DFT results

Cu2KSbSe4 (I-42m, no. 121) by PET-OMat-S (machine-learned potential) → volume 27.3 Å³ per atom
CdI2-type HfS2, at 2 GPa by GW (G0W0@PBE) → calculated band gap 1.80 eV [experimental value: HfS2 (P-3m1): band gap = 1.96 eV (n-type)]
As2Ga2InP (I-4m2, no. 119) by PBEsol+D3 → volume 23.5 Å³ per atom
AuCuRb2Se2 (C2/m, no. 12), +1% uniaxial strain along [100] by DD-r2SCANH → calculated band gap 3.10 eV
LaGa (P21/m) by r²SCAN → volume 28.1 Å³ per atom
Ru2Ti (P-6m2, no. 187), on the lattice of MoRu2 by PBEsol → mean distance to the nearest neighbour 2.634 Å, mean distance from the Ti site to its 12 nearest neighbours 2.721 Å
BiFe2O8Sb (Immm, no. 71), +2.4% uniaxial strain along [100] by PBEsol → largest spin moment on one atom 1.809 μB, energy relative to the unstrained cell 4.606 meV/atom, uniaxial stress, positive in tension 5.477 GPa
rhombohedral FeLaO3, -1% uniaxial strain along [0001] by PBEsol (remark: doubtful) → volume 11.1 Å³ per atom [experimental value: unstrained FeLaO3 (Pnma): volume = 12.14 Å³/atom (275 K, diffraction)]
CsFH2Mg (P4/mmm, no. 123) by PBEsol → mean electron mass 0.38 electron masses
CoCs2FS2 (P-3m1, no. 164), +1.5% uniaxial strain along [0001] by PBEsol → energy relative to the unstrained cell 1.315 meV/atom, uniaxial stress, positive in tension 1.335 GPa
TiCo3Al2 (P4/mmm) by PBEsol → density of states within about 0.2 eV of the Fermi level 0.604 states/eV per atom, spin polarisation near the Fermi level 17.80 %, largest spin moment on one atom 0.377 μB
ordered Sc0.25In0.25Al0.5N (I-4, no. 82) by PBEsol → shear modulus (Hill average) 70.73 GPa, Young's modulus (Hill average) 186.2 GPa, elastic constant C11 232.1 GPa, elastic constant C12 140.2 GPa, elastic constant C13 143.9 GPa
Lu2MgO6Si (R-3, no. 148) by LDA → calculated band gap 5.04 eV
Fe3PdB2 (Fmm2) by optB86b-vdW → calculated band gap 0.00 eV
AlCuSe4Zn2 (I-42m, no. 121) by r²SCAN → volume 22.2 Å³ per atom
LaNiZn4 (P-6m2) by PBEsol → volume 16.5 Å³ per atom
Ta4W (R-3m, no. 166), -3% uniaxial strain along [11-20] by PBEsol → density of states within about 0.2 eV of the Fermi level 1.048 states/eV per atom, uniaxial stress, positive in tension -5.882 GPa
GaInLuY (P4mm, no. 99) by HSE06 → calculated band gap 0.00 eV
YInO3 (Pnma), +1.6% biaxial strain in the (010) plane, other dimensions held by r2SCAN+D3(BJ) → energy relative to the unstrained cell 8.511 meV/atom, mean in-plane stress, positive in tension 6.385 GPa
Cu2Sb-type AlGeMn by PBEsol → net moment 0.59 μB per atom [experimental value: saturation moment per atom = 0.567 μB (Cu2Sb type)]
AtH2Na3 (I4/mmm, no. 139), +2% biaxial strain in the (001) plane by rev-vdW-DF2 → energy relative to the unstrained cell 2.784 meV/atom, mean in-plane stress, positive in tension 0.971 GPa
LiO (P-62m), +1% uniaxial strain along [1-100] by r²SCAN → lattice constant a 5.340 Å, lattice constant c 3.952 Å, density 2.357 g/cm³, mean distance to the nearest neighbour 1.765 Å, shortest distance from Li to its first shell of neighbours 1.980 Å, longest distance from Li to its first shell of neighbours 2.111 Å [experimental value: unstrained LiO (hexagonal, P63/mmc): density = 2.363 g/cm³]
ordered ThNI0.75Br0.25 (I4mm, no. 107) by vdW-DF-cx (remark: doubtful) → hole mass (harmonic mean over directions) 1.027 m_e
PtAlF6 (C2/m) by RPA@r2SCAN → energy of formation -2.32 eV per atom